Calculated properties

Compound; Symmetry; Case; Method; Result; lab value
Li4H3Cl; Pm-3m, no. 221; -; GGA-PBEsol; "density 1.226 g/cm³; mean distance to the nearest neighbour 2.238 Å; lattice constant a 4.476 Å; mean distance from Cl to its 6 nearest neighbours 2.238 Å; mean distance from H to its 6 nearest neighbours 2.238 Å"; -
NbVCN; Pmm2, no. 25; -; r2SCAN meta-GGA; "density 7.018 g/cm³; mean distance to the nearest neighbour 2.155 Å; lattice constant a 2.761 Å; lattice constant b 2.912 Å; lattice constant c 4.998 Å; mean distance from the V site to its 6 nearest neighbours 2.143 Å"; -
HfC2; P6/mmm, no. 191; -; r2SCAN meta-GGA; "density 11.68 g/cm³; mean distance to the nearest neighbour 2.060 Å; lattice constant a 3.228 Å; lattice constant c 3.192 Å; mean distance from the C site to its 3 nearest neighbours 1.864 Å"; -
Sn2CuNi; P-3m1, no. 164; -; GGA-PBEsol; "density 8.566 g/cm³; mean distance to the nearest neighbour 2.557 Å; lattice constant a 3.996 Å; lattice constant c 5.041 Å; mean distance from the Ni site to its 8 nearest neighbours 2.575 Å"; -
B3P2Sb; Imm2; -; GGA-PBEsol; "density 4.470 g/cm³; mean distance to the nearest neighbour 1.994 Å; lattice constant a 3.349 Å; lattice constant b 10.06 Å; lattice constant c 4.766 Å; mean distance from the B site to its 4 nearest neighbours 2.064 Å"; -
TiP2 (titanium diphosphide); P6/mmm, no. 191; -; GGA-PBEsol; "density 4.340 g/cm³; mean distance to the nearest neighbour 2.495 Å; lattice constant a 4.084 Å; lattice constant c 2.909 Å; mean distance from the P site to its 3 nearest neighbours 2.358 Å"; TiP2 (phase not stated): density 4.272 g/cm³ (X-ray)
WHfSi; P3m1, no. 156; -; GGA-PBEsol; "density 12.43 g/cm³; mean distance to the nearest neighbour 2.546 Å; lattice constant a 3.269 Å; lattice constant c 5.635 Å; mean distance from the W site to its 3 nearest neighbours 2.473 Å"; -
AlTi3C; Pm-3m, no. 221; -0.75% (001) biaxial strain; r2SCAN meta-GGA; "density 4.240 g/cm³; mean distance to the nearest neighbour 2.244 Å; shortest distance from Ti to its first shell of neighbours 2.068 Å; longest distance from Ti to its first shell of neighbours 2.090 Å; strain normal to the (001) plane 0.334 %"; -
Al3AgCo; P3m1, no. 156; -; GGA-PBEsol; "density 5.445 g/cm³; mean distance to the nearest neighbour 2.471 Å; lattice constant a 4.139 Å; lattice constant c 5.093 Å; mean distance from the Ag site to its 11 nearest neighbours 2.689 Å"; -
Hf2Ge; I4/mcm; -; GGA-PBEsol; "density 12.66 g/cm³; mean distance to the nearest neighbour 2.745 Å; lattice constant a 6.545 Å; lattice constant c 5.262 Å; mean distance from the Ge site to its 10 nearest neighbours 2.767 Å"; a = 6.595 Å (polycrystal, powder X-ray diffraction)
InBN2; P-4m2, no. 115; -; GGA-PBEsol; "density 6.435 g/cm³; mean distance to the nearest neighbour 1.776 Å; mean distance from B to its 4 nearest neighbours 1.664 Å; mean distance from In to its 4 nearest neighbours 2.113 Å"; -
matlockite-type BaFBr; P4/nmm, no. 129; -; GGA-PBEsol; "density 5.298 g/cm³; mean distance to the nearest neighbour 2.893 Å; lattice constant a 4.471 Å; lattice constant c 7.407 Å; mean distance from the Br site to its 9 nearest neighbours 3.401 Å"; density 4.96 g/cm³ (291 K), a = 4.508 Å
HfSiC2; R3m, no. 160; -; r2SCAN meta-GGA; "density 7.309 g/cm³; mean distance to the nearest neighbour 1.965 Å; lattice constant a 3.299 Å; lattice constant c 16.68 Å; mean distance from the Hf site to its 4 nearest neighbours 2.126 Å"; -
Ag2Na; Fd-3m, no. 227; +1% (001) biaxial strain; GGA-PBEsol; "density 6.490 g/cm³; mean distance to the nearest neighbour 2.928 Å; shortest distance from Na to its first shell of neighbours 3.234 Å; longest distance from Na to its first shell of neighbours 3.411 Å; strain normal to the (001) plane -1.026 %"; -
rock-salt niobium carbide; Fm-3m, no. 225; -0.8% (001) biaxial strain; GGA-PBEsol; "density 8.010 g/cm³; mean distance to the nearest neighbour 2.207 Å; shortest distance from Nb to its first shell of neighbours 2.207 Å; longest distance from Nb to its first shell of neighbours 2.232 Å; strain normal to the (001) plane 0.330 %"; unstrained NbC (cubic, Fm-3m): density 7.82 g/cm³ (theoretical (fully dense))
C11b Pd2Hf; -; -; GGA-PBEsol; "density 13.20 g/cm³; mean distance to the nearest neighbour 2.767 Å; lattice constant a 3.381 Å; lattice constant c 8.616 Å; mean distance from the Hf site to its 10 nearest neighbours 2.796 Å"; a = 3.4 Å (MoSi2 type)
ordered CaSe0.25S0.75; Pm-3m, no. 221; -; GGA-PBEsol; "density 3.006 g/cm³; mean distance to the nearest neighbour 2.851 Å; lattice constant a 5.701 Å; mean distance from S to its 6 nearest neighbours 2.851 Å; mean distance from Se to its 6 nearest neighbours 2.851 Å"; -
MoTa2CN2; Amm2, no. 38; -; GGA-PBEsol; "density 12.33 g/cm³; mean distance to the nearest neighbour 2.052 Å; lattice constant a 2.875 Å; lattice constant b 9.088 Å; lattice constant c 5.132 Å; mean distance from the Mo site to its 3 nearest neighbours 2.002 Å"; -
Ti2Co; Fm-3m, no. 225; -; GGA-PBEsol; "density 5.511 g/cm³; mean distance to the nearest neighbour 2.474 Å; lattice constant a 5.712 Å; mean distance from the Ti site to its 4 nearest neighbours 2.474 Å"; -
MgSb2; I4/mcm, no. 140; -; GGA-PBEsol; "density 6.013 g/cm³; mean distance to the nearest neighbour 2.914 Å; lattice constant a 6.949 Å; lattice constant c 6.127 Å; mean distance from the Mg site to its 10 nearest neighbours 3.073 Å"; -
diamond (carbon); -; +1.6% [001] uniaxial strain; GGA-PBEsol; "density 3.502 g/cm³; mean distance to the nearest neighbour 1.547 Å; shortest distance from C to its first shell of neighbours 1.547 Å; longest distance from C to its first shell of neighbours 1.547 Å; mean transverse strain -0.172 %"; unstrained C (cubic, Fd-3m): density 3.51 g/cm³
h-ScN; P63/mmc; -; GGA-PBEsol; "density 3.709 g/cm³; mean distance to the nearest neighbour 2.134 Å; lattice constant a 3.697 Å; lattice constant c 4.461 Å; mean distance from the Sc site to its 4 nearest neighbours 2.158 Å"; ScN (B1, Fm-3m): density 4.21 g/cm³
L12 lanthanum tristannide; -; -; GGA-PBEsol; "density 7.761 g/cm³; mean distance to the nearest neighbour 3.346 Å; lattice constant a 4.731 Å; mean distance from Sn to its 12 nearest neighbours 3.346 Å"; a = 4.768 Å (powder, 293 K, X-ray diffraction)
cubic Laves phase Pt2La; -; -; GGA-PBEsol; "density 15.12 g/cm³; mean distance to the nearest neighbour 2.897 Å; lattice constant a 7.747 Å; mean distance from the La site to its 16 nearest neighbours 3.248 Å"; a = 7.755 Å (diffraction)
TiPbSe3; P4mm, no. 99; -; GGA-PBEsol; "density 6.171 g/cm³; mean distance to the nearest neighbour 2.514 Å; lattice constant a 4.862 Å; lattice constant c 5.600 Å; mean distance from the Se site to its first shell of neighbours 2.483 Å"; -
rock-salt magnesium oxide; -; -1.5% (001) biaxial strain; GGA-PBEsol; "density 3.645 g/cm³; mean distance to the nearest neighbour 2.077 Å; shortest distance from O to its first shell of neighbours 2.077 Å; longest distance from O to its first shell of neighbours 2.129 Å; strain normal to the (001) plane 0.983 %"; unstrained MgO (Fm-3m): density 3.5 g/cm³ (theoretical density)
fcc aluminum; -; -; GGA-PBEsol; "density 2.770 g/cm³; mean distance to the nearest neighbour 2.839 Å; lattice constant a 4.014 Å; mean distance from the Al site to its 12 nearest neighbours 2.839 Å"; density 2.6989 g/cm³ (293 K, 99.996% purity), a = 4.041 Å
CsCl-type HgLu; -; -; GGA-PBEsol; "density 13.45 g/cm³; mean distance to the nearest neighbour 3.111 Å; lattice constant a 3.592 Å; mean distance from the Hg site to its 8 nearest neighbours 3.111 Å"; a = 3.607 Å (diffraction)
Ni3Pb; Pm-3m; -; GGA-PBEsol; "density 12.07 g/cm³; mean distance to the nearest neighbour 2.651 Å; lattice constant a 3.750 Å; mean distance from the Pb site to its 12 nearest neighbours 2.651 Å"; -
CsAu3S2; P-3m1; -; r2SCAN meta-GGA; "density 7.265 g/cm³; mean distance to the nearest neighbour 2.576 Å; lattice constant a 6.320 Å; lattice constant c 5.206 Å; mean distance from the S site to its 3 nearest neighbours 2.325 Å"; a = 6.192 Å (single crystal, single-crystal diffraction)
CsCl-type RuZr; -; -; GGA-PBEsol; "density 9.450 g/cm³; mean distance to the nearest neighbour 2.800 Å; lattice constant a 3.233 Å; mean distance from the Zr site to its 8 nearest neighbours 2.800 Å"; a = 3.25 Å (diffraction)
WAs; I4_1md, no. 109; -; GGA-PBEsol; "density 13.40 g/cm³; mean distance to the nearest neighbour 2.546 Å; lattice constant a 3.346 Å; lattice constant c 11.46 Å; mean distance from the W site to its 6 nearest neighbours 2.547 Å"; -